Simulation summary

Within GLLB-SC, cubic Li3Sb (+0.8% [110] uniaxial strain) is found to have a computed lowest direct band-gap energy E_dir of 3.408 eV. Measurements on Li3Sb (Fm-3m) find a smallest direct gap of 3.1 eV (film, optical).